Computed values

MACE-MPA-0 (machine-learned potential) run on loellingite FeAs2 finished: volume = 14.9 Å³/atom [experimental value: volume 15.23 Å³/atom (diffraction)]
GGA-PBEsol run on tetragonal NbTaMgO6 in P-42_1m, no. 113, (100) surface plane, film 7.1 angstroms in thickness finished: surface energy = 1.11 J/m2
LDA run on trigonal VS2 in P-3m1, no. 164, two-dimensional crystal, 1 ML finished: cleavage energy = 0.35 J/m2
PBEsol+D3(BJ) run on antifluorite Mg2Ge in Fm-3m, no. 225, (111) surface plane, film 14.8 angstroms in thickness finished: electron affinity = 2.35 eV
PET-OMat-S (machine-learned potential) run on trigonal Pt2SSeTe2 in P3m1, no. 156 finished: formation energy = -0.37 eV/atom
PBE+D3(BJ) run on tetragonal SnCdSb2 in I-42d, no. 122, Au_Cd, +0.75% biaxial strain in the (001) plane, 1/8 doping (remark: doubtful: it includes the strain energy of another functional's geometry) finished: substitution energy = 0.33 eV
GGA-PBE run on trigonal ZnHgS2 in P3m1, no. 156, (11-20) surface plane, film 3.9 angstroms in thickness finished: calculated smallest direct gap = 2.253 eV
GGA-PBEsol run on tetragonal InScN2 in P4/mmm, no. 123, (110) surface plane, film 6.8 angstroms in thickness finished: surface energy = 1.06 J/m2
GGA-PBEsol run on trigonal In2PSb in P3m1, no. 156, (11-20) surface plane, film 4.4 angstroms in thickness finished: mean distance to the nearest neighbour = 2.561 Å, distance between the film's outermost nuclei = 3.173 Å, shortest distance between two atoms = 2.487 Å
GGA-PBE run on monoclinic GeSi3C6 in Cm, no. 8, Ga_Si (site 3 of 3), x_Ga = 16.7% finished: density of states within about 0.4 eV of the Fermi level = 0.122 states/eV per atom
GGA-PBEsol run on Cs2GeCl6 in Fm-3m finished: lattice constant a = 10.16 Å [experimental value: a = 10.23 Å (K2PtCl6 type)]
HSE run on Bi3ScSb4Se4Te8, two-dimensional crystal (remark: doubtful) finished: ionization potential = 5.68 eV
rev-vdW-DF2 run on monoclinic GeBiSbTe4 in Cm, no. 8, two-dimensional crystal, 1 ML finished: formation energy = -0.10 eV/atom
GGA-PBEsol run on monoclinic AlIn6P2As5 in Cm, no. 8, Pb_In (site 1 of 6), x_Pb = 16.7% finished: calculated gap between filled and empty levels = 0.000 eV
r²SCAN run on tetragonal InNi2La2 in P4/mbm, no. 127, (100) surface plane, film 3.8 angstroms in thickness (remark: doubtful) finished: work function = 2.39 eV
GGA-PBE run on tetragonal Cr2CdS4 in I4_1/amd, no. 141, Ga_Cd, 1/4 substitution finished: lattice constant a = 7.246 Å, lattice constant c = 10.25 Å, mean distance from the doped site to its 4 nearest neighbours = 2.394 Å, change in volume per atom = -1.885 %
GGA-PBEsol run on rhombohedral NiPtHf2Ge2 in R3m, no. 160, (11-20) surface plane, film 8.4 angstroms in thickness finished: mean distance to the nearest neighbour = 2.474 Å, distance between the film's outermost nuclei = 6.420 Å, shortest distance between two atoms = 2.394 Å
MS2 run on tetragonal PbCsI3 in I4/mcm, no. 140, S_I (4-fold site), x_S = 16.7% (remark: doubtful) finished: net spin moment of the cell = 0.245 μB, largest spin moment on one atom = 0.062 μB
LDA run on monoclinic Si2GeN4 in P2_1/m, no. 11, (010) surface plane, film 5.9 angstroms in thickness finished: electron affinity = 4.79 eV
r²SCAN run on In2GaAs3 in P3m1 (remark: doubtful: it includes the strain energy of another functional's geometry) finished: formation energy = -0.39 eV/atom
PBE0@PBE run on Si3H, two-dimensional crystal finished: ionization potential = 5.50 eV
PBE+D3(BJ) run on chalcopyrite InCuSe2, (110) surface plane, film 6.2 angstroms in thickness finished: ionization potential = 5.11 eV [experimental value: InCuSe2 (I-42d): ionisation energy 5.65 eV (single crystal, (011) face, photoelectron spectroscopy)]
MACE-MPA-0 (machine-learned potential) run on cubic NbTa7 in Im-3m, no. 229, neutral Ta_Nb, 32-atom simulation cell, Ta-rich chemical potentials finished: formation energy = 0.00 eV
GGA-PBE run on Sr2TiSnO6 in I4/m, (100) surface, 11.2 Å film (remark: doubtful: it includes the strain energy of another functional's geometry) finished: surface energy = 0.98 J/m2